LDA run on Sn2PbSi (tin lead silicide) in P2_1/m, (010) surface plane, thickness t = 6.7 Å (remark: doubtful: it includes the strain energy of another functional's geometry) finished: specific surface energy = 0.75 J/m²
PBE run on intermetallic Ti2NbAl9 in C2/m, point defect Sn(Al) (site 1 of 4), sublattice concentration 1/18 (remark: doubtful: it relaxed to a cell whose proportions differ from the given one's by over 8%) finished: mean density of states in a window of roughly ±0.4 eV centred on EF = 0.335 states/eV per atom
PBE run on Zn2SSe in P-4m2, neutral Zn interstitial, 32-atom cell finished: maximum host-atom displacement = 0.122 Å
LDA run on KFeS2 in C2/c finished: highest spin moment of any atom = 2.493 Bohr magnetons; vs experiment: ordered moment 2.43 μB (powder, for Fe, neutron diffraction)
PBE run on intermetallic Li3Ga2(0001) in R-3m, thickness t = 9.2 Å (remark: doubtful: it includes the strain energy of another functional's geometry) finished: specific surface energy = 1.70 J/m²
PBEsol run on InAlSb2 (indium aluminum antimonide) in R3m, (11-20) surface plane, thickness t = 4.5 Å finished: electron affinity = 3.78 eV
SevenNet-0+D3(BJ) (machine-learned potential) run on In2GaAlO6 (indium gallium aluminum oxide) in R-3 finished: shear modulus (VRH average) = 76.96 GPa, E_Hill = 197.1 GPa, stiffness matrix element C11 = 319.1 GPa, stiffness matrix element C12 = 147.8 GPa, stiffness matrix element C13 = 73.85 GPa, stiffness matrix element C33 = 192.0 GPa
PBE run on Li2MnNiO4 (lithium manganese nickel oxide) in I-4m2, neutral point defect Ni(Mn), cell size N_atoms = 32 (remark: doubtful) finished: net spin magnetic moment per cell = 11.83 Bohr magnetons
SCAN run on MgZrTiO5 in Amm2 (remark: doubtful: it includes the strain energy of another functional's geometry) finished: E_form = -3.45 eV per atom
PBEsol run on AgP2 (silver diphosphide) in P2_1/c, (001) surface plane, thickness t = 3.6 Å finished: specific surface energy = 0.81 J/m²
PBE+D3 run on CdHgSeTe(11-20) in R3m, thickness t = 9.1 Å finished: electron affinity = 4.26 eV
SCAN run on NbSSe, point defect P(Se) in a sheet, doped with 25% phosphorus (remark: doubtful) finished: vacuum work function = 6.19 eV
PBEsol run on Lu3GaO6 (lutetium gallium oxide) in R-3 finished: stiffness matrix element C33 = 218.0 GPa, stiffness matrix element C44 = 65.19 GPa, Γ-point frequency of the computational cell's topmost phonon branch = 632.3 cm⁻¹, Poisson's ratio from the Hill-averaged bulk and shear moduli = 0.319, polycrystalline longitudinal sound velocity = 5.357 km s⁻¹, isotropic aggregate VS = 2.760 km s⁻¹
PBEsol run on CeOS in P3m1 finished: cell parameter a = 3.853 Å, cell parameter along the c axis = 13.50 Å
MACE-MPA-0 (machine-learned potential) run on intermetallic TiTa3Mo4 in Cmm2 finished: shear modulus (VRH average) = 71.07 GPa, E_Hill = 193.1 GPa, Poisson's ratio from the Hill-averaged bulk and shear moduli = 0.358
r2SCAN run on LiAgO (lithium silver oxide) in I4/mmm finished: mean atomic volume = 13.2 Å³/atom
PBE run on TiHfCN in R3m finished: mean atomic volume = 11.1 Å³/atom
PBEsol run on AlN (aluminum nitride), (110) surface slab, ≈9 Å thick, Al → Ga substitution at the outermost Al sites finished: E_vac − E_VBM = 4.60 eV
SevenNet-l3i5 (machine-learned potential) run on K2Mg2SbAs in Imma finished: E_form = -0.64 eV per atom
LDA run on GaBN2(11-20) in P3m1, thickness t = 8.6 Å (remark: doubtful: it includes the strain energy of another functional's geometry) finished: specific surface energy = 0.65 J/m²
LDA run on FeB-type TiSi in Pnma, (100) surface, 9.7 Å film finished: mean density of states in a window of roughly ±0.2 eV centred on EF = 0.554 states/eV per atom
PET-OMat-S (machine-learned potential) run on Te (tellurium) in P3_121, (0001) surface plane, thickness t = 4.0 Å finished: specific surface energy = 0.31 J/m²
r2SCAN run on ZrTiO4 (zirconium titanate) in P2_1, (001) surface plane, thickness t = 10.3 Å finished: electron affinity = 1.37 eV
PBEsol run on MnP-type nickel germanide(010), thickness t = 6.9 Å finished: mean nearest-neighbor separation = 2.316 Å, z_max − z_min of the slab's atomic positions = 5.158 Å, shortest interatomic distance = 2.302 Å
PET-OMAD-S (machine-learned potential) run on monoclinic copper germanium sulfide finished: mean atomic volume = 17.9 Å³/atom
MS2 run on LaNbO4 in I41/a, neutral Nb interstitial, 24-atom cell finished: net spin magnetic moment per cell = 1 Bohr magnetons, highest spin moment of any atom = 0.370 Bohr magnetons
PBEsol run on Si (silicon) in R-3m, point defect Sb(Si), -2.4% biaxial strain in the (111) plane, 1/32 doping finished: ΔE_sub = 1.04 eV
r2SCAN+rVV10 run on 3R-molybdenum disulfide, isolated sheet, N = 3 layers finished: energy of cleavage = 0.38 J/m²
MACE-MPA-0 (machine-learned potential) run on SbVC2 in R3m, neutral point defect Va(C) (4-fold site), vs. pure elements, 28 atoms/cell (remark: doubtful: it relaxed to a cell whose proportions differ from the given one's by over 8%) finished: E_form = -1.73 eV
PBEsol run on MgO in Fm-3m, neutral F interstitial, 32-atom cell finished: net spin magnetic moment per cell = 1 Bohr magnetons, highest spin moment of any atom = 0.556 Bohr magnetons
PBEsol run on W2GeSi3(010) in Amm2, thickness t = 6.9 Å finished: mean density of states in a window of roughly ±0.2 eV centred on EF = 0.653 states/eV per atom
PBE run on Cu in Fm-3m, Pd substituting for Cu, 1 in 27 finished: cell parameter a = 3.650 Å, average of the 12 shortest interatomic distances from the doping site = 2.609 Å, change in average atomic volume = 1.266 %